DFT results

Formula	Symmetry	System	Method	Remark	Result	observed
GeSi2N4	Pm	+3% uniaxial strain along [100], other dimensions held	HSE06@PBE	-	calculated smallest direct gap 4.983 eV	-
trigonal AlGa2InO6	P-3m1	-	MACE-MPA-0 (machine-learned potential)	-	bulk modulus K 175 GPa	-
monoclinic BiMgO5V	P21/c	(001)-plane biaxial strain: +0.8%	DFT-PBEsol	-	unit-cell edge length a 5.356 Å; b lattice parameter 11.63 Å; length of lattice vector c 7.828 Å; mass density 5.398 g/cm3; ⟨dNN⟩ 1.854 Å; shortest bond length from V to its first coordination sphere 1.691 Å	BiMgO5V (P21/c): a = 5.305 Å (single crystal, single-crystal X-ray diffraction, on the paper's own axes); unstrained BiMgO5V (P21/c): density 5.455 g/cm³ (powder, calculated from X-ray cell, X-ray diffraction)
orthorhombic Ba2BiNbO6	Pmm2	-	DFT-PBE	-	effective mass of electrons 1.53 m_0	-
SnWO5	I4mm	on the lattice of TiWO5	SCAN	doubtful	reciprocal of the direction-averaged inverse hole effective mass 1.402 m_0	-
monoclinic ordered Ga1.5Al0.5O3	Cm	uniaxially strained by +0.75% along [001]	DFT-PBE	-	largest O–ligand distance in the first coordination shell 2.102 Å; average strain perpendicular to the loading direction -0.233 %	-
monoclinic ordered Mg0.25Zn0.75O	Cc	(001)-plane biaxial strain: -3%	DFT-PBEsol	-	reciprocal of the direction-averaged inverse hole effective mass 0.663 m_0; energy relative to the unstrained structure 11.72 meV atom⁻¹; mean in-plane normal stress in the tension-positive convention -5.019 GPa	-
orthorhombic AsBrCuGa	I212121	-	rSCAN	-	effective mass of electrons 0.08 m_0	-
Ga4As3P	Cm	-3% biaxial strain in the (001) plane, other dimensions held	HSE06@PBE	-	calculated smallest direct gap 1.560 eV	Ga4As3P (alloy, F-43m): band gap 1.72 eV (film, photoluminescence)
spinel In2MgO4	-	-	DFT-PBEsol	-	E_f -2.0 eV/atom	-
Cr3Si-type Nb3Pt	-	-	PW91	-	density of states N(E) averaged over approximately EF ± 0.2 eV 1.221 states/eV per atom	-
cubic AgP3	Pm-3m	-	MACE-MPA-0 (machine-learned potential)	-	volume per atom 16 Å3/atom	-
B5NP4	Cm	-3% uniaxial strain along [010]	DFT-PBEsol	-	reciprocal of the direction-averaged inverse hole effective mass 0.288 m_0; energy relative to the unstrained structure 12.44 meV atom⁻¹; uniaxial tensile stress (negative in compression) -13.03 GPa	-
CoNi2Al3	P4/mmm	+4.5% shear strain between [100] and [001]	DFT-PBE	-	density of states N(E) averaged over approximately EF ± 0.2 eV 0.475 states/eV per atom; energy relative to the unstrained structure 10.18 meV atom⁻¹; shear stress component 6.066 GPa	-
orthorhombic BrI2PbRb	Pmmm	external pressure of 4 GPa	SCAN	-	calculated Eg 1.3 eV	-
monoclinic Ni5Pt	C2/m	-	MACE-MPA-0 (machine-learned potential)	-	volume per atom 12 Å3/atom	-
tetragonal Cu4MgS5	I-4	-	PET-MAD-S 1.6 (machine-learned potential)	-	E_f -0.5 eV/atom	-
monoclinic F8MnNiRb2	P21/c	-	DFT-r2SCAN	-	net magnetization 0.4 Bohr magnetons per atom	-
rhombohedral O6Pb2TiZr	R3m	-	DFT-HSE06	-	calculated Eg 4.1 eV	-
Ge2CO6	C2	+0.8% biaxial strain in the (001) plane	DFT-PBEsol	-	energy relative to the unstrained structure 0.420 meV atom⁻¹; mean in-plane normal stress in the tension-positive convention 0.912 GPa	-
Sn2BiNbO6	-	sheet, +1.6% biaxial strain in its plane	DFT-PBEsol	-	calculated smallest direct gap 2.764 eV	-
trigonal SSe2TeZn4	P3m1	-	DFT (LDA)	-	effective mass of electrons 0.11 m_0	-
orthorhombic ordered Si0.5Ge0.5	Pmm2	(001)-plane biaxial strain: +3%	DFT-PBE	doubtful	energy relative to the unstrained structure 16.83 meV atom⁻¹	-
cubic AlIr4Ti	F-43m	-	DFT-PBEsol	-	calculated Eg 0.0 eV	-
trigonal Al2GaN3	P3m1	(0001)-plane biaxial strain: +2%	DFT-PBE	-	calculated smallest direct gap 2.665 eV	Al2GaN3 (alloy, P63mc): band gap 4.87 eV (film, optical transmittance and reflectance)
Lu2Pd2Si	P4/mbm	-	DFT-r2SCAN	-	volume per atom 19 Å3/atom	-
tetragonal N2NbZr	I41/amd	(001)-plane biaxial strain: +3%	optB88-vdW	-	calculated Eg 0.0 eV	-
trigonal Al2Ga	P-3m1	uniaxially strained by +1.5% along [0001]	DFT-PBE	-	volume per atom 17 Å3/atom	-
tetragonal CoGa5Y	P4/mmm	-	DFT-PBEsol	doubtful: it includes the strain energy of another functional's geometry	E_f -0.5 eV/atom	-
orthorhombic CCr2MoN2	Amm2	-	DFT-PBEsol	-	largest N–ligand distance in the first coordination shell 2.111 Å	-
B4SbAs3	P-43m	-	PET-MAD-S 1.6 (machine-learned potential)	-	calculated Vickers hardness (empirical relation) 16.35 GPa; speed of sound (longitudinal, polycrystalline) 6.995 km s⁻¹; speed of sound (shear waves, polycrystal) 4.448 km s⁻¹; ΘD (elastic) 593.3 K	-
NbO2	I41/amd	+3% biaxial strain in the (001) plane	DFT-r2SCAN	-	density of states N(E) averaged over approximately EF ± 0.2 eV 0.297 states/eV per atom	-